Calculated properties

[r2SCAN+rVV10] Ag2 Se1 Te3 Y2 (Cm, no. 8): gap slope with pressure = -18.7 meV/GPa, computed gap slope with log volume = 0.94 eV, computed least direct gap slope with log volume = 0.94 eV, hydrostatic bulk modulus = 50.5 GPa
[r²SCAN] calcite-type ScBO3: shear modulus = 86.0 GPa, Young's modulus = 222 GPa, Poisson ratio = 0.29, density = 3.44 g/cm³, hydrostatic bulk modulus = 170 GPa, universal anisotropy index = 0.73 [observed: density = 3.45 g/cm³ (calcite type), bulk modulus = 166 GPa (synchrotron powder XRD in a diamond anvil cell at room temperature)]